Simulation summary

Ge2ScBiSeTe4 (space group Cm) by r2SCAN+rVV10 -> volume 29.9 Å³/atom
Si3Ge2C3 (space group Cmm2) by DFT (PBE) -> volume 13.6 Å³/atom
In2SbP (space group P-4m2, No. 115) by PET-MAD-S 1.6 (machine-learned potential) -> volume 30.1 Å³/atom
MgZnLa4O8 (space group Cmmm, No. 65) by DFT (PBEsol) -> volume 13.4 Å³/atom
Ni3PdPt2Si3 (space group Amm2, No. 38) by DFT (r2SCAN) -> volume 13.0 Å³/atom
Zn5S3Se2 (space group R3m, No. 160) by DFT (PBE) -> volume 21.5 Å³/atom
Co4HfZrSiGe3 (space group Amm2, No. 38) by WC -> volume 14.0 Å³/atom
GaSc3B2N6 (space group Cm, No. 8) by PET-OMAD-S (machine-learned potential) -> volume 11.2 Å³/atom
Nb2Rh5Cu2Al5 (space group P4mm) by DFT (PBEsol) -> volume 13.6 Å³/atom
Sr4Pd8As4BiSbP2 (space group I4mm, No. 107) by DFT (r2SCAN) -> volume 20.6 Å³/atom
SnPbGe2Si16 (space group Pm, No. 6) by MACE-MPA-0 (machine-learned potential) -> volume 22.3 Å³/atom
LaCoNi4 (space group Cmmm, No. 65) by MACE-MPA-0 (machine-learned potential) -> volume 14.4 Å³/atom
WMoS4 (space group Pmma, No. 51) by GFN1-xTB (tight binding) -> volume 17.3 Å³/atom
PtNi4 (space group C2/m, No. 12) by DFT (PBEsol) -> volume 11.5 Å³/atom
cubic rubidium magnesium hydride by PET-MAD-S 1.6 (machine-learned potential) -> volume 13.6 Å³/atom
antimony(III) telluride (space group Immm, No. 71) by SevenNet-l3i5 (machine-learned potential) -> volume 32.5 Å³/atom; vs experiment: Sb2Te3 (R-3m): volume 31.97 Å³/atom (302 K, diffraction)
La2Bi (space group I4/mmm, No. 139) by PET-OMAD-S (machine-learned potential) -> volume 33.1 Å³/atom
Sn3GeSi8 (space group Cm, No. 8) by DFT (PBEsol) -> volume 23.4 Å³/atom
Ba2ZrTiO6 (space group Fm-3m, No. 225) by DFT (PBEsol) -> volume 13.6 Å³/atom
ScVGe4 (space group F222) by SevenNet-0 (machine-learned potential) -> volume 16.5 Å³/atom
rock-salt ScN (space group Fm-3m) by DFT (PBEsol) -> volume 11.2 Å³/atom; vs experiment: volume 11.46 Å³/atom (diffraction)
Rb2TaNbO6 (space group I4mm, No. 107) by SevenNet-l3i5+D3(BJ) (machine-learned potential) -> volume 16.7 Å³/atom
Si7C (space group P-43m, No. 215) by GFN1-xTB (tight binding) -> volume 18.9 Å³/atom
AlCu (space group P4/mmm, No. 123) by PBE+D3(BJ) -> volume 12.9 Å³/atom; vs experiment: AlCu (C2/m): volume 14.03 Å³/atom (diffraction)
alpha-molybdenum monoboride by DFT (PBEsol) -> volume 10.1 Å³/atom; vs experiment: volume 10.23 Å³/atom (diffraction)
MgCd4STe4 (space group Cm, No. 8) by MACE-MPA-0 (machine-learned potential) -> volume 34.0 Å³/atom
NaLi3TiSe4 (space group P-43m, No. 215) by DFT (PBEsol) -> volume 25.5 Å³/atom
SnGeSe2 (space group Pmc21) by rev-vdW-DF2 -> volume 25.4 Å³/atom
AlIn3P2As2 (space group Pm) by DFT (PBEsol) -> volume 25.3 Å³/atom
CaHfO2F2 (space group R3m) by DFT (PBEsol) -> volume 12.1 Å³/atom
PdPtSi (space group Pm, No. 6) by DFT (r2SCAN) -> volume 14.4 Å³/atom
Si2GeC (space group P-4m2, No. 115) by GFN1-xTB (tight binding) -> volume 16.3 Å³/atom